Computed values

Mg3Sn (Cmmm) | GGA-PBE | V/N 23.3 Å³ per atom
Si | rVV10 | V/N 20.8 Å³ per atom; vs expt.: volume = 20.02 Å³/atom (diffraction)